DFT results

In the lab, unstrained AlSb (cubic, F-43m) shows an electronic permittivity of 10.2 and a refractive index of 3.2 (at 5000 nm). PBE predicts that wurtzite aluminum antimonide (biaxial ε∥ = +1.2%, (11-20) plane) (remark: doubtful) has an average ε∞ of 11.98 and a static refractive index n(0) averaged over directions of 3.462. PBEsol gives MgCd2Te3 in P3m1 (+1% biaxial strain in the (0001) plane) (remark: doubtful) an average ε∞ of 7.826. As measured, unstrained ZnO (P63mc) has an electronic permittivity of 3.7 (optical frequencies) and a refractive index of 2.029 (at 589 nm). PBEsol gives ZnO in F-43m (-4.5% biaxial strain in the (110) plane, other dimensions held) (remark: doubtful) an average ε∞ of 5.656 and a static refractive index n(0) averaged over directions of 2.378. PBE gives SnSi4C5 in I-4m2 (remark: doubtful) an average ε∞ of 7.585 and a static refractive index n(0) averaged over directions of 2.754. r2SCAN gives Zr3Si3N8 in P-6 (on the lattice of Ge3Si3N8) an average ε∞ of 6.186 and a static refractive index n(0) averaged over directions of 2.487. PBEsol predicts that zinc metastannate (ZnSnO₃) in R32, #155 (optimized starting from the rhombohedral R3 phase) (remark: doubtful) has an average ε∞ of 4.868 and a static refractive index n(0) averaged over directions of 2.206. Experimentally, AlN (F-43m) has an electronic permittivity of 4.2 (zinc blende). Experimentally, AlN (P63mc) has a refractive index of 2.15 (infrared). PBE gives AlN in F-43m an average ε∞ of 4.618, a static refractive index n(0) averaged over directions of 2.149 and a birefringence Δn (ne − no) of 0.000. PBE+D4 gives H₄AsF in P6₃mc, #186 an average ε∞ of 1.617, a static refractive index n(0) averaged over directions of 1.272 and a birefringence Δn (ne − no) of 0.084. In experiments on unstrained GaN (wurtzite, P63mc), the electronic permittivity is 5.4 and the refractive index is 2.5. r2SCAN predicts that wurtzite gallium nitride (ε_[11-20] = +1.5%, uniaxial) has an average ε∞ of 5.458 and a static refractive index n(0) averaged over directions of 2.336. PBE+D3(BJ) predicts that Sn₂S₃Se in P3m1, #156 (at 1 GPa) (remark: doubtful) has an average ε∞ of 9.729. Experiment gives unstrained SrSe (Fm-3m) a refractive index of 2.22 (at 589 nm). Experiment gives unstrained SrSe (rock salt (B1), Fm-3m) an electronic permittivity of 4.33. PBE+D3(BJ) predicts that strontium selenide (SrSe) in Fm-3m, #225 ([001], [110] shear strain component = +3.6%) has an average ε∞ of 5.371 and a static refractive index n(0) averaged over directions of 2.317. PBE gives lithium bismuthate (LiBiO₃) in R-3c, #167 (remark: doubtful) an average ε∞ of 7.458. r2SCAN gives α-lithium aluminate (biaxial ε∥ = -1.2%, (0001) plane) an average ε∞ of 2.905. PBEsol predicts that Ba₂CaTeO₆ in Fm-3m, #225 has an average ε∞ of 4.009 and a lowest zone-center optical phonon frequency (negative if imaginary) of -54.46 cm^-1. r2SCAN gives Ca2VN3 in C2/c (at 6 GPa) an average ε∞ of 6.488 and a static refractive index n(0) averaged over directions of 2.547. Measurements on unstrained BeTe (zinc blende, F-43m) find an electronic permittivity of 7 (298 K, infrared reflection). r2SCAN gives wurtzite beryllium telluride (-2.25% biaxial strain parallel to (0001), zero out-of-plane strain) an average ε∞ of 7.006. PBEsol gives Mg₂Cd₃S₄Te in I-4m2, #119 (remark: doubtful) an average ε∞ of 5.973 and a static refractive index n(0) averaged over directions of 2.444. PBE+D3(BJ) gives O1-nickel dioxide (biaxial ε∥ = -1%, (0001) plane) (remark: doubtful) an average ε∞ of 12.54. LDA gives CsKHCl in P4mm, #99 (ε_[001] = +2.4%, uniaxial) an average ε∞ of 2.666, a static refractive index n(0) averaged over directions of 1.633 and a birefringence Δn (ne − no) of -0.049. PBEsol gives InGa2ScN4 in P3m1 (+1% uniaxial strain along [0001], other dimensions held) (remark: doubtful) an average ε∞ of 6.836. PBEsol gives HgMg₃S₂Se₂ in P3m1, #156 (remark: doubtful) an average ε∞ of 5.683 and a static refractive index n(0) averaged over directions of 2.384. PBEsol predicts that BaCdPF in P4/nmm (remark: doubtful) has an average ε∞ of 7.581 and a static refractive index n(0) averaged over directions of 2.753. Experimentally, Si3N4 (amorphous) has an electronic permittivity of 4.2. PBEsol+D3(BJ) gives γ-Si3N4 in Fd-3m an average ε∞ of 5.353. r2SCAN predicts that In2GaAlAs4 in Cm (remark: doubtful) has an average ε∞ of 11.10 and a static refractive index n(0) averaged over directions of 3.331. In the lab, unstrained LiCl (Fm-3m) shows a refractive index of 1.662 (at 589.3 nm, immersion method). In the lab, unstrained LiCl (NaCl structure, Fm-3m) shows an electronic permittivity of 2.75 (290 K). PBEsol gives LiCl in Fm-3m (on the lattice of LiBr) an average ε∞ of 2.820, a static refractive index n(0) averaged over directions of 1.679 and a birefringence Δn (ne − no) of 0.000. When AlP (F-43m) is measured, the electronic permittivity is 7.5 (300 K) and the refractive index is 3 (zincblende, 300 K). PBEsol predicts that B3 aluminum phosphide has an average ε∞ of 8.321, a static refractive index n(0) averaged over directions of 2.885 and a birefringence Δn (ne − no) of 0.000. In the lab, CdS (wurtzite, P63mc) shows an electronic permittivity of 5.2 (298 K). PBEsol predicts that CdS in P63mc (remark: doubtful) has an average ε∞ of 6.393. PBEsol gives Zn₂SSe in P3m1, #156 (+4.5% biaxial strain parallel to (0001), zero out-of-plane strain) (remark: doubtful) an average ε∞ of 6.941 and a static refractive index n(0) averaged over directions of 2.635. PBEsol predicts that Cu₂InGaO₄ in P-3m1, #164 (remark: doubtful) has an average ε∞ of 5.820 and a static refractive index n(0) averaged over directions of 2.412. PBEsol predicts that Al₃PAsSb in Cm, #8 (remark: doubtful) has an average ε∞ of 10.09 and a static refractive index n(0) averaged over directions of 3.177. Experiment gives GaP (F-43m) an electronic permittivity of 8.8 (cubic) and a refractive index of 3.31 (visible). PBE gives zinc-blende GaP in F-43m an average ε∞ of 10.68, a static refractive index n(0) averaged over directions of 3.268 and a birefringence Δn (ne − no) of 0.000. As measured, ZnS (F-43m) has an electronic permittivity of 5.1 (zinc blende). PBEsol predicts that sphalerite (zinc sulfide) has an average ε∞ of 6.063.